Calculated properties

Calculations on Ag1 B2 Ba2 Se6 in C2/m with MACE-MPA-0 (machine-learned potential) (remark: without LO-TO splitting) yield a highest optical phonon frequency at Γ of 695 cm^-1. With PET-OMat-S (machine-learned potential), we obtain for Ni3 Sn4 in P-3m1 a cell volume per atom of 19.4 Å³ per atom. When Ni3 Sn4 (C2/m) is measured, the volume is 17.86 Å³/atom (diffraction). Calculations on Ge1 Si1 Y1 in P6/mmm with r2SCAN yield a cell volume per atom of 20.4 Å³ per atom. Calculations on F4 Rb1 Sb1 in C2 (on the lattice of CsSbF4) with mBJ yield a calculated energy gap of 5.79 eV. With PBEsol, we obtain for Cd2 S1 Se1 in Pmc21 a reciprocal of the direction-averaged inverse hole effective mass of 0.250 mₑ and a median optical excitation energy of 4.761 eV. With PET-MAD-S 1.6 (machine-learned potential), we obtain for YGa3 in Pm-3m (-3% biaxial strain in the (001) plane) a strain energy of 16.27 meV per atom and an average of the two in-plane principal stresses (tension taken as positive) of -4.726 GPa. Calculations on Ruddlesden-Popper Ba2ZrO4 in I4/mmm (+2% uniaxial strain along [001]) with r2SCAN yield a strong-absorption onset (α = 10 μm⁻¹) of 4.634 eV, a reflectance at 589 nm of 12.71 %, an index of refraction at 589 nm of 2.108, a 589 nm extinction coefficient of 0.000, an index of refraction at 193 nm of 2.321 and a 193 nm extinction coefficient of 1.034. Calculations on Co4 Ir2 Mo1 Nb1 in Cmmm with PBEsol yield a formation energy per atom of -0.22 eV per atom. With rev-vdW-DF2, we obtain for Mo2O2ICl7 in P1 (-0.75% biaxial strain in the (100) plane) a me* of 1.21 mₑ. With B1WC, we obtain for Cr1 Mg3 O6 in R3 a cell volume per atom of 9.8 Å³ per atom. Calculations on Ge4 P4 Ru1 in P1 (-2.25% uniaxial strain along [100]) with MVS yield a reciprocal of the direction-averaged inverse hole effective mass of 0.996 mₑ. Calculations on Al3 As2 Cu1 Se2 in P-4m2 with r2SCAN yield a cell volume per atom of 22.2 Å³ per atom. With PBEsol+D3, we obtain for As1 Cs1 Na2 in Pmmn a cell volume per atom of 32.0 Å³ per atom. With HSE06+D3(BJ), we obtain for Bi2 Se4 Sr3 Te2 in R-3m a cell volume per atom of 30.0 Å³ per atom. With r2SCAN, we obtain for Cu1 S2 Sc4 Se1 in P2/m a DOS within ~0.2 eV of EF of 0.579 states/eV per atom. Calculations on Rh1 V2 in I4/mmm with r2SCAN yield a calculated energy gap of 0.00 eV. With r2SCAN+D3(BJ)+SOC, we obtain for Sr3C in Cmme (at 1.5 GPa) a DOS within ~0.2 eV of EF of 0.977 states/eV per atom. Calculations on O6 Sr3 W1 in Fm-3m (on the lattice of Ba3WO6) with HSE06@PBE yield a calculated Eg (direct) of 4.394 eV. Calculations on rock-salt AgCl with vdW-DF2 yield a ν_VRH of 0.408, a longitudinal acoustic velocity (polycrystalline average) of 3.503 km s⁻¹, a S-wave velocity of the polycrystalline material of 1.381 km s⁻¹ and a ΘD (elastic) of 162.0 K. Measurements on AgCl (Fm-3m) find a Poisson's ratio of 0.413 (rock salt, 300 K, Hill average of single-crystal constants, ultrasonic pulse), a longitudinal speed of sound of 3.114 km/s (rock salt, 295 K, Hill average of single-crystal elastic constants, ultrasonic pulse), a transverse speed of sound of 1.206 km/s (rock salt, 300 K, Hill average of single-crystal constants, ultrasonic pulse) and a Debye temperature of 180 K (calorimetric, Debye fit near T = 0.3 theta). Calculations on Li4 O5 W1 in I4 with r2SCAN yield a B0 of 77 GPa. With rigid-ion Morse (force field), we obtain for LiAlO2 in P63/mmc (at 12 GPa) a cell volume per atom of 9.3 Å³ per atom. Experimentally, LiAlO2 (P41212) at ambient pressure has a volume of 10.52 Å³/atom (diffraction). With PET-OMAD-S (machine-learned potential), we obtain for Ag2 Bi2 O4 Se2 Zr1 in I4/mmm (-1.5% biaxial strain in the (001) plane) a strain energy of 5.898 meV per atom and an average of the two in-plane principal stresses (tension taken as positive) of -3.956 GPa. With LDA, we obtain for Cu1 Fe1 P2 Sr2 in P-6m2 (remark: not the ground state; doubtful: it includes the strain energy of another functional's geometry) a formation energy per atom of -0.66 eV per atom. With OFR2, we obtain for Ba2 Cu1 H6 in I4/mmm a cell volume per atom of 12.8 Å³ per atom.